Formula; Space group; System; Functional; Remark; Result; experimental value
Al2Nb3Ti3C4; P3m1, #156; -; DFT-PBEsol; -; average volume per atom 12.8 A^3/atom; -
Ba5Fe4CO13; Pm; -; PBE+U; -; "cell parameter a 9.220 Å; cell length b 3.961 Å; length of lattice vector c 9.226 Å; conventional unit cell angle β 90.20 deg"; -
In3Te4; Fd-3m, #227; -; DFT-PBE; without LO-TO splitting; highest optical phonon frequency at Γ 135 cm^-1; -
HfGeSi2O8; Imm2; +1% biaxial strain in the (001) plane; GLLB-SC; -; theoretical E_g (direct) 5.046 eV; -
AlPO4; I-42m, #121; -; PBE+D3(BJ); -; formation energy -2.35 eV atom⁻¹; AlPO4 (hexagonal, P3121): formation enthalpy -1734 kJ/mol, or -2.995 eV/atom (298.15 K)
hexagonal close-packed Pd; -; [1-100], [0001] shear strain component = +4.5%; rev-vdW-DF2; -; "DOS within ~0.2 eV of E_F 2.361 states/eV per atom; Fermi velocity averaged over the Fermi surface 2.247 10⁵ m/s; ΔE vs. the undeformed cell 2.783 meV per atom; shear stress component 1.288 GPa"; -
HfSnS2Se2; P3m1; -; PBEsol0; -; theoretical E_g (direct) 2.753 eV; -
Mo2Sn2S7Se; Pm, #6; -; PBE+D3(BJ); -; "cell parameter a 6.579 Å; cell length b 3.401 Å; length of lattice vector c 10.83 Å; volumetric mass density 5.022 g/cc; mean distance to the closest neighbouring atom 2.403 Å; conventional unit cell angle β 90.93 deg"; -
zinc blende HfN; -; ε_biax = -1.2% in the (001) plane; DFT-PBE; -; average volume per atom 14.4 A^3/atom; unstrained HfN (Fm-3m): volume 11.53 Å³/atom (diffraction)
ordered Sc0.75Ga0.25N; R-3m, #166; -; DFT-PBEsol; -; average volume per atom 10.7 A^3/atom; -
Pt3Co3Fe2; P4mm, #99; -; PET-OMat-S (machine-learned potential); -; average volume per atom 13.0 A^3/atom; -
macedonite (TiPbO3); -; under biaxial strain of +2% in the (001) plane, other dimensions fixed; PBE0; -; theoretical band gap E_g 3.69 eV; -